{"compound": "MnIr5Al6", "space_group": "Cmmm", "method": "r2SCAN", "largest spin moment within a sphere [μB]": 1.55}
{"compound": "TlFeAs2O8", "space_group": "I-4m2, No. 119", "method": "r2SCAN+U", "largest spin moment within a sphere [μB]": 4.14}
{"compound": "Co2KCsCl8", "space_group": "P-1, No. 2", "method": "r2SCAN+U+rVV10", "largest spin moment within a sphere [μB]": 2.85}
{"compound": "LiSrPuTe3", "space_group": "P21/m", "method": "r2SCAN+rVV10", "largest spin moment within a sphere [μB]": 4.96}
{"compound": "ZnCr2N", "space_group": "R3m, No. 160", "method": "r2SCAN", "largest spin moment within a sphere [μB]": 2.17}
{"compound": "Nb2Ta2Ti5", "space_group": "P-1, No. 2", "method": "r2SCAN", "largest spin moment within a sphere [μB]": 0.39}
{"compound": "CoTi4Ge", "space_group": "P4/mcc, No. 124", "method": "r2SCAN", "largest spin moment within a sphere [μB]": 0.44, "mean spin splitting in the top 1 eV of filled states [eV]": 0.044, "mean spin splitting in the bottom 1 eV of empty states [eV]": 0.052, "largest spin polarisation of a current [%]": 7}
{"compound": "CrAcOTe2", "space_group": "C2/m, No. 12", "method": "r2SCAN", "largest spin moment within a sphere [μB]": 3.27}
{"compound": "InMn2CsBr6", "space_group": "C2/c, No. 15", "method": "r2SCAN+U+rVV10", "largest spin moment within a sphere [μB]": 4.39, "best other order less best altermagnet [meV per magnetic atom]": -0.4}
{"compound": "NpY2Rb2Se6", "space_group": "C2/m, No. 12", "method": "r2SCAN+rVV10", "largest spin moment within a sphere [μB]": 3.05}
{"compound": "Mn2GaC", "space_group": "R3m", "experiment": "Mn2GaC (P63/mmc): ordered moment 1.51 μB (film, 150 nm, for Mn, 300 K, neutron diffraction)", "method": "r2SCAN", "largest spin moment within a sphere [μB]": 2.39}
{"compound": "HgAgCs2F6", "space_group": "I4/mmm, No. 139", "method": "r2SCAN", "largest spin moment within a sphere [μB]": 0.52}
{"compound": "hexagonal dicobalt germanide", "space_group": "P6_3/mmc, No. 194", "method": "r2SCAN", "largest spin moment within a sphere [μB]": 1.57, "best other order less best altermagnet [meV per magnetic atom]": -68}
{"compound": "copper germanate (CuGeO3)", "space_group": "P2_1/c, No. 14", "method": "r2SCAN", "largest spin moment within a sphere [μB]": 0.67, "best other order less best altermagnet [meV per magnetic atom]": -0.8}
{"compound": "ZnCoMg4", "space_group": "I4/mcm, No. 140", "method": "r2SCAN", "largest spin moment within a sphere [μB]": 1.43}
{"compound": "ZnNi2FeN", "space_group": "P4/mmm, No. 123", "method": "r2SCAN", "largest spin moment within a sphere [μB]": 2.24}